Calculated properties

* Pt8Ag in P-31m, (2-1-12)-oriented surface: DFT (r2SCAN) specific surface energy 1.70 J m-2
* NiAs-type magnesium sulfide: HSE06+D3 mean atomic volume 16.8 Å³/atom; vs experiment: MgS (Fm-3m): volume = 17.61 Å³/atom (diffraction)
* Rb5Al13O22 in R3: r2SCAN+rVV10 net magnetic moment μ 0.00 μ_B/atom
* AgCdInSe3 in Cm: r2SCAN+rVV10 rigidity modulus 12 GPa, tensile modulus 35 GPa
* YPb2Ge in Cmcm: DFT (LDA) ΔH_f -0.44 eV atom⁻¹
* lithium triniobate (LiNb3O8) in P-42_1m: DFT (r2SCAN) calculated energy gap 2.57 eV; vs experiment: LiNb3O8 (P21/c): band gap = 3.71 eV (powder, diffuse reflectance)
* Cr2Pa2O11 in R-3m: DFT (r2SCAN) theoretical density 4.23 g/cm³, energy relative to competing phases -1 meV per atom, cohesive energy per atom 6.06 eV atom⁻¹
* LiMn2Si2Te6 in P312: DFT (r2SCAN) ΔH_f -0.39 eV atom⁻¹
* YScGa4 in Imm2, (112)-oriented surface: DFT (r2SCAN) specific surface energy 1.07 J m-2
* ZrNi4Sn in F-43m: DFT (r2SCAN) maximum local magnetic moment 0.21 Bohr magnetons, magnetic polarization J 0.09 T, unsigned degree of spin polarisation at E_F 24 %, E(lowest non-FM order) − E(FM) 5 meV per magnetic atom
* Th2Fe2I in P63/mmc: DFT (r2SCAN) mean atomic volume 26.4 Å³/atom
* Er2RhSi3 in Fmmm: r2SCAN+rVV10 theoretical density 7.82 g/cm³, energy relative to competing phases 13 meV per atom, total density of states (TDOS) at E_F 0.28 per eV per atom
* PdTi15Sn4O40 in P-1: r2SCANh mean atomic volume 10.7 Å³/atom
* Nb2S in Cmcm: r2SCAN+D4 net magnetic moment μ 0.00 μ_B/atom
* TaPd6Al in P6_3/mmc, (10-11)-oriented surface: DFT (r2SCAN) specific surface energy 1.96 J m-2
* Ti5AlSb3 in P6_3/mcm: DFT (r2SCAN) theoretical density 6.51 g/cm³, energy relative to competing phases 0 meV per atom, cohesive energy per atom 4.41 eV atom⁻¹, total density of states (TDOS) at E_F 0.59 per eV per atom
* Pd3Pb3Bi4 in I4/m, (101) surface: r2SCAN+rVV10 E_vac − E_F 4.08 eV
* TiV2Ru2 in I4/mmm, (215)-oriented surface: DFT (r2SCAN) specific surface energy 2.97 J m-2
* AlWO4 in P-42_1m: r2SCAN+U calculated minimum vertical gap between the valence and conduction bands 1.81 eV, calculated E_g (with SOC) 1.58 eV
* WO2 in Pna21: r2SCAN+U rigidity modulus 138 GPa, tensile modulus 350 GPa
* copper aluminum ditelluride (CuAlTe2) in P2_1/c, carriers: holes: HSE06 with spin-orbit coupling where it matters, at 300 K hole density-of-states effective mass (HSE06) 0.59 mₑ
* LiScAg2 in Fm-3m, (211) surface: DFT (r2SCAN) E_vac − E_F 3.32 eV
* BaSr2Fe2N4 in Pnnm: DFT (r2SCAN) ΔH_f -0.67 eV atom⁻¹
* Sr3Nb2O7 in I4/mmm, (101)-oriented surface: r2SCAN+rVV10 E_vac − E_F 2.21 eV